beta-tin tungstate
functional: PBEsol
incompressibility: 19 GPa
observed: bulk modulus 22.9 GPa (powder, synchrotron XRD in a diamond-anvil cell)

W2Re3 (P42/mnm)
functional: r2SCAN
incompressibility: 355 GPa

SnGe₈As (R-3m)
functional: r2SCAN+rVV10
incompressibility: 60 GPa

Cu₈NiCo₃ (P3m1)
functional: r2SCAN
incompressibility: 176 GPa

Cu₂BaSi (P6₃/mmc)
functional: r2SCAN
incompressibility: 65 GPa

K₂GeAs₂ (Ibam)
functional: r2SCAN
incompressibility: 23 GPa

LiLa3MgO6 (R-3c)
functional: r2SCAN
incompressibility: 124 GPa

Cu3Au-type Pt₃Sc
functional: r2SCAN
incompressibility: 219 GPa

PaOBr₃ (protactinium oxytribromide) (C2/m)
functional: r2SCAN+rVV10
incompressibility: 20 GPa

TaRh6In5 (Cmmm)
functional: PBEsol
incompressibility: 182 GPa

Mn₃V₂As₃ (P6₃/mcm)
functional: r2SCAN+rVV10
incompressibility: 83 GPa

SnNiLi (F-43m)
functional: r2SCAN+rVV10
incompressibility: 75 GPa

ZrCaBa₂H₂O₄ (P4/mmm)
functional: r2SCAN
incompressibility: 93 GPa

Os₄WZrSc₂ (P4/mmm)
functional: r2SCAN
incompressibility: 234 GPa

Ga₃Ni₂₀B₆ (Fm-3m)
functional: r2SCAN
incompressibility: 238 GPa

KCu3Se2 (P-3m1)
functional: r2SCAN
incompressibility: 20 GPa

BeV₂Ta₃Si₃ (Pnma)
functional: r2SCAN
incompressibility: 210 GPa

Ta₄Ba₃O₁₂ (P4/mmm)
functional: r2SCAN
incompressibility: 200 GPa

W4As (P4/nmm)
functional: r2SCAN
incompressibility: 104 GPa

Zr₇HfSi₁₀Se₂ (Amm2)
functional: r2SCAN
incompressibility: 129 GPa

ZnPt₂Ti (P4/mmm)
functional: r2SCAN
incompressibility: 198 GPa

Ba4Nd2Cu5TaO14 (Pmm2)
functional: r2SCAN
incompressibility: 109 GPa

SrBa₆O₇ (R-3)
functional: r2SCAN
incompressibility: 77 GPa

Be₇Co₄Hf₃Si (Fm-3m)
functional: r2SCAN
incompressibility: 159 GPa

W₄Li₁₅O₂₀ (P-1)
functional: r2SCAN+U
incompressibility: 81 GPa

HfRbAsS (P2₁/c)
functional: r2SCAN
incompressibility: 51 GPa

Sn₄Cu₅ (P1)
functional: r2SCAN
incompressibility: 94 GPa

AgCuS (silver copper sulfide) (Cmcm)
functional: r2SCAN
incompressibility: 51 GPa

BiMgSbO6 (P321)
functional: r2SCAN+rVV10
incompressibility: 159 GPa

Sc₂PaCsAs₂Te₂ (R-3m)
functional: r2SCAN
incompressibility: 53 GPa

Sn₄Al₇Mg₄Na₁₅O₃₀ (C2)
functional: r2SCAN
incompressibility: 127 GPa

Bi₄Mo₂₆Rb (P4/mmm)
functional: r2SCAN
incompressibility: 106 GPa